DFT results

When AgSn₂AsBr₂ in P-6m2 is calculated with GGA-PBEsol, the calculated E_gap is 0.00 eV.

We ran PBEsol+U on TeMoO₆ in P4/mmm (remark: doubtful) and found that its density of states N(E) averaged over approximately E_F ± 0.2 eV is 0.105 states/eV per atom.

We ran GGA-PBEsol on a sheet of Nb3SnSe2S6 (+1.5% biaxial strain in its plane) and found that its strain-induced change in total energy is 3.142 meV atom⁻¹ and its mean in-plane stress (σ_xx + σ_yy)/2 (negative in compression) is 1.096 N/m.

We ran GGA-PBE on 4H-SiC in P63mc (started as P63mc) and found that its VRH shear modulus G is 185.8 GPa, its Young's modulus (Voigt–Reuss–Hill average) is 432.0 GPa, its elastic constant C11 is 487.1 GPa, its elastic constant C12 is 104.4 GPa and its elastic constant C13 is 51.31 GPa. Measurements on it find a Young's modulus of 453 GPa (4-layer polytype, ceramic, mixed 4H/6H, powder with 1.69 wt% O, 3.20 g/cm3), a C11 of 502 GPa (hexagonal (4H, 6H), single crystal, one value given for both 4H and 6H), a C12 of 95 GPa (hexagonal (4H, 6H), single crystal, one value given for both 4H and 6H) and a C13 of 52 GPa (4H, 300 K). Measurements on SiC (α, P63mc) find a shear modulus of 200 GPa.

When niobium(III) nitride (NbN) in Fm-3m (under an applied pressure of 10 GPa) is calculated with GGA-PBEsol, the cell parameter a is 4.341 Å, the crystal density is 8.680 g/cm³, the mean nearest-neighbour distance is 2.171 Å and the Nb-site bond length averaged over the 6 nearest neighbours is 2.171 Å. Experiment gives NbN (cubic, Fm-3m) at ambient pressure a density of 8.47 g/cm³ (298 K). Experiment gives NbN (fcc, Fm-3m) at ambient pressure a = 4.4 Å.

We ran PET-MAD-S 1.6 (machine-learned potential) on InGaBSb3 in Imm2 and found that its bulk modulus B is 58 GPa.

We ran HSE06@PBE on BaZnNF in P4/nmm and found that its calculated E_gap is 2.61 eV.

We ran r²SCAN on InGaPAs in P3m1 (-0.8% biaxial strain parallel to (0001)) and found that its strain-induced change in total energy is 1.493 meV atom⁻¹ and its direction-averaged in-plane stress σ_ip (positive for tension) is -1.211 GPa.

We ran GGA-PBE on Mn₄Zr₂Si₅ in Ibam and found that its calculated lowest unoccupied minus highest occupied band energy on the Brillouin-zone sampling grid (can exceed the band gap, 0 if smaller than 0.1 eV) is 0.00 eV.

When D023 Pd₃In is calculated with r²SCAN, the crystal density is 11.28 g/cm³, the mean nearest-neighbour distance is 2.794 Å, the cell parameter a is 4.086 Å, the cell parameter along the c axis is 15.30 Å and the In-site bond length averaged over the 12 nearest neighbours is 2.829 Å.

We ran vdW-DF2 on B11 TiAg in P4/nmm (under an applied pressure of 6 GPa) (remark: doubtful) and found that its density of states N(E) averaged over approximately E_F ± 0.2 eV is 0.544 states/eV per atom and its avg. Fermi velocity v_F is 3.289 10⁵ m/s.

We ran PBE0@PBE on Sn2BiTaO6 in R-3 (on the lattice of Pb2BiTaO6) and found that its calculated E_gap is 3.79 eV.

We ran PBE+D2 on TlI-type silver monochloride (remark: doubtful: it includes the strain energy of another functional's geometry) and found that its ΔE_f is -0.44 eV atom⁻¹. In experiments on AgCl (Fm-3m), the formation enthalpy is -127 kJ/mol (298 K).

We ran DFT-LDA on Al₂B₂N₃Sb in Amm2 (under an applied pressure of 8 GPa) and found that its density of states N(E) averaged over approximately E_F ± 0.2 eV is 0.173 states/eV per atom.

When high quartz (silicon(IV) oxide) is calculated with MACE-MPA-0 (machine-learned potential), the VRH shear modulus G is 35.80 GPa, the Young's modulus (Voigt–Reuss–Hill average) is 98.95 GPa, the ΔE (vs. P3221 phase) is 3.31 meV atom⁻¹, the polycrystalline Poisson's ratio ν (Hill average) is 0.382, the polycrystalline longitudinal elastic wave velocity v_l is 8.874 km s⁻¹ and the polycrystalline transverse sound velocity is 3.880 km s⁻¹. As measured, it has a shear modulus of 41.5 GPa (beta quartz), a Young's modulus of 99.1 GPa (high quartz, high-temperature phase), a Poisson's ratio of 0.194 (beta quartz), a longitudinal speed of sound of 6.964 km/s (β-quartz, single crystal, 1000 K, Hill average from single-crystal constants, resonance) and a transverse speed of sound of 4.015 km/s (β-quartz, single crystal, 1000 K, Hill average from single-crystal constants, resonance).

When La2MnHfO6 in P4/mmm (at 6 GPa) is calculated with MACE-MPA-0 (machine-learned potential), the volume per atom is 13.1 Å3/atom.

We ran PET-OMat-S (machine-learned potential) on Fe₂Co₂N in P4/mmm and found that its volume per atom is 10.6 Å3/atom.

When TiNbC2 in P4/mmm is calculated with GGA-PBE (remark: doubtful: it includes the strain energy of another functional's geometry), the ΔE_f is -0.77 eV atom⁻¹.

We ran rVV10 on WMoO₆ in Pm (remark: without LO-TO splitting) and found that its top zone-centre optical mode is 1001 1/cm.

When LiAlPtSn in F-43m is calculated with DFT-LDA, the ΔE_f is -0.58 eV atom⁻¹.

When InB₂As₃ in P-6m2 is calculated with PBE+D3(BJ), the ΔE_f is 0.40 eV atom⁻¹.

When BaCaCr₄O₈ in Cmc2₁ is calculated with PBE+U, the cell parameter a is 8.338 Å, the b lattice parameter is 16.49 Å and the cell parameter along the c axis is 5.580 Å.

We ran GGA-PBE on cubic Mo₄GaSe₈ (remark: doubtful) and found that its density of states N(E) averaged over approximately E_F ± 0.4 eV is 0.375 states/eV per atom and its spin polarization near the Fermi level is -24.79 %.

When PdIr₂Si₃ in P4mm is calculated with SevenNet-l3i5 (machine-learned potential) (remark: doubtful: it relaxed to a cell whose proportions differ from the given one's by over 8%), the lowest ω_opt(Γ) (< 0 if imaginary) is 38.39 1/cm.

We ran rVV10 on a two-dimensional (2D) nanosheet of manganous chloride (MnCl₂) (at the lattice parameters of CoCl₂) and found that its net spin moment is 1.67 μB/atom.

When A15 Mo₃Al in Pm-3n (+2.4% biaxial (001) strain at constant perpendicular cell length) is calculated with r²SCAN, the density of states N(E) averaged over approximately E_F ± 0.2 eV is 0.471 states/eV per atom, the strain-induced change in total energy is 28.91 meV atom⁻¹ and the direction-averaged in-plane stress σ_ip (positive for tension) is 12.27 GPa.

We ran CHGNet 0.3.0 (machine-learned potential) on VNbMo₂O₁₀ in P4mm (remark: doubtful: it relaxed to a cell whose proportions differ from the given one's by over 8%; without LO-TO splitting) and found that its top zone-centre optical mode is 772 1/cm.

When W₄Mo₂Ir₃Ag₃ in Pm is calculated with PET-OMAD-S (machine-learned potential), the ΔE_f is 0.21 eV atom⁻¹.

We ran optB88-vdW on WTe2 in R3m and found that its calculated E_gap is 0.83 eV. As measured, WTe2 (1T' monolayer, Pmn21) has a band gap of 0.06 eV (monolayer, film, doped, ARPES).

When PtNi₃Si₄ in Pm (+1% biaxial strain parallel to (001)) is calculated with MACE-MPA-0 (machine-learned potential), the volume per atom is 13.1 Å3/atom.

When Cs2Mn3TiF12 in R-3m is calculated with PBE+U, the cell parameter a is 7.675 Å and the cell parameter along the c axis is 19.34 Å.

We ran GGA-PBEsol on NaPdGa8 in C2/m and found that its crystal density is 5.985 g/cm³, its mean nearest-neighbour distance is 2.603 Å, its cell parameter a is 12.70 Å, its b lattice parameter is 4.243 Å, its cell parameter along the c axis is 7.086 Å and its lattice angle β of the conventional cell is 92.82 deg.